DFT results

With PET-OMATPES (a learned potential that was trained on r2SCAN), at its own relaxed structure and not DFT's, we obtain for CsCl-type CsI (Pm-3m) a ΔE_f of -1.78 eV atom⁻¹. Experiment gives CsI (Pm-3m) a formation enthalpy of -337 kJ/mol (298 K). With B3LYP, we obtain for mullite-type BiMn2O5 (remark: in its own antiferromagnetic order) a magnetization M of 0.00 μB/atom. With vdW-DF3-opt2, we obtain for PbCrO4 (lead chromate) (P21/c) a bulk elastic modulus of 51 GPa. Measurements on it find a bulk modulus of 57 GPa (powder, 295 K, X-ray diffraction in a diamond cell). With B3LYP, we obtain for rock-salt europium telluride (Fm-3m) a site-resolved spin magnetic moment of Eu of 6.96 μ_B. As measured, it has an ordered moment of 6.94 μB (NaCl type, for Eu, extrapolated to 0 K). Calculations on Zn3As2 (P42/nmc) with RPBE yield a ΔE_f of -0.14 eV atom⁻¹. Measurements on it find a formation enthalpy of -136 kJ/mol. Calculations on Lu5 Si3 (P63/mcm) with BEEF-vdW yield an average volume per atom of 22.5 Å^3/atom. Measurements on it find a volume of 22.35 Å³/atom (diffraction). Calculations on YAG garnet with HSE06+D3 (remark: the highest polar mode's) yield a zone-center TO phonon frequency of 814 cm^-1. Calculations on Ba2YbTaO6 (Fm-3m) with r²SCAN yield a unit-cell parameter a of 8.399 Å. In experiments on it, a = 8.39 Å (diffraction). Calculations on cubic europium titanate with HSE yield a site-resolved spin magnetic moment of Eu of 6.82 μ_B. With AM05, we obtain for Bi4GeTe7 (P-3m1) an average volume per atom of 32.9 Å^3/atom. Calculations on KLuW2O8 (C2/c) with r2SCAN+rVV10 (remark: the highest of several in any direction) yield a long-wavelength LO phonon frequency ω_LO of 948 cm^-1. With revPBE, we obtain for A15 V3Ir a unit-cell parameter a of 4.803 Å. As measured, it has a = 4.788 Å (experimental value quoted from ICSD 104591). Calculations on Y3Sc2Al3O12 (yttrium scandium aluminum garnet) (Ia-3d) with r²SCAN yield an atomisation energy per atom of 6.96 eV atom⁻¹. With r2SCAN+U with independent particles and HSE06's gap, we obtain for Y3Fe5O12 (Ia-3d) (on the r2SCAN+U structure) an ε_∞ of 4.38. In experiments on it, the electronic permittivity is 4.84 (garnet). With r2SCAN0, we obtain for aragonite-type barium carbonate a calculated min. direct gap of 7.38 eV. Calculations on LaRu4P12 (Im-3) with rev-vdW-DF2 yield a unit-cell parameter a of 8.094 Å. In the lab, it shows a = 8.061 Å (filled skutterudite, 300 K, synchrotron diffraction).